Computed values

## rhombohedral SiP (No. 166)
GW (G0W0@PBEsol) results
calculated energy band gap: 1.04 eV
experiment: SiP (Cmc21): band gap 1.71 eV